In2S [Cmcm] was studied in vdW-DF-C09 (remark: without LO-TO splitting), where its ω_max(Γ) equals 161 cm-1.

Pb3Sn2CdTe6 [C2/m] was studied in r2SCAN (remark: without LO-TO splitting), where its ω_max(Γ) equals 112 cm-1.

Mg2AlIn3O8 [R-3m] (on the lattice of Mg2AlGa3O8) was studied in PBEsol (remark: without LO-TO splitting), where its ω_max(Γ) equals 771 cm-1.

magnesium metasilicate post-perovskite (+2.25% shear strain between [010] and [100]) was studied in PET-OMat-S (machine-learned potential) (remark: without LO-TO splitting), where its ω_max(Γ) equals 786 cm-1. When unstrained MgSiO3 (R-3) is measured, the highest zone-centre phonon is 802 cm⁻¹ (powder, 293 K, Raman spectroscopy).

rhombohedral CsVCl6 [R-3] was studied in PET-OMAD-S (machine-learned potential) (remark: without LO-TO splitting), where its ω_max(Γ) equals 342 cm-1.

Within PBEsol, rhombohedral Mg2Cd4ZnTe7 [R3m] (remark: without LO-TO splitting) is found to have an ω_max(Γ) of 275 cm-1.

TaNbAsP [Pc] (+1.5% biaxial strain in the (010) plane, other dimensions held) was studied in SevenNet-l3i5 (machine-learned potential) (remark: without LO-TO splitting), where its ω_max(Γ) equals 338 cm-1.

tetragonal AuIn3As2Te2 [P-4m2] (at 8 GPa) was studied in r2SCAN (remark: without LO-TO splitting), where its ω_max(Γ) equals 246 cm-1.

Within PET-OMAD-S+D3(BJ) (machine-learned potential), triclinic Hf2TiSe3S3 [P1] (remark: without LO-TO splitting) is found to have an ω_max(Γ) of 328 cm-1.

GaAl3BP5 [R3m] (on the lattice of GaAl3BAs5) was studied in r2SCAN (remark: without LO-TO splitting), where its ω_max(Γ) equals 665 cm-1.

BaAl2O4 [C2] (-3.6% uniaxial strain along [001], other dimensions held) was studied in PBEsol (remark: without LO-TO splitting), where its ω_max(Γ) equals 939 cm-1.

Within EAM (force field), rhombohedral Ta3Mo4 [R-3m] (remark: without LO-TO splitting) is found to have an ω_max(Γ) of 233 cm-1.

Within GFN1-xTB (tight binding), cubic Ag7Sn [Fm-3m] (remark: without LO-TO splitting) is found to have an ω_max(Γ) of 188 cm-1.

monoclinic InAl4Sb4P [Cm] was studied in HSE06 (remark: without LO-TO splitting), where its ω_max(Γ) equals 397 cm-1.

orthorhombic W2CSi [Pmm2] was studied in PET-MAD-S 1.6 (machine-learned potential) (remark: without LO-TO splitting), where its ω_max(Γ) equals 607 cm-1.

Within r2SCAN, monoclinic ordered Si0.5Ge0.125Sn0.375 [Cm] (-2% uniaxial strain along [100]) (remark: without LO-TO splitting) is found to have an ω_max(Γ) of 427 cm-1.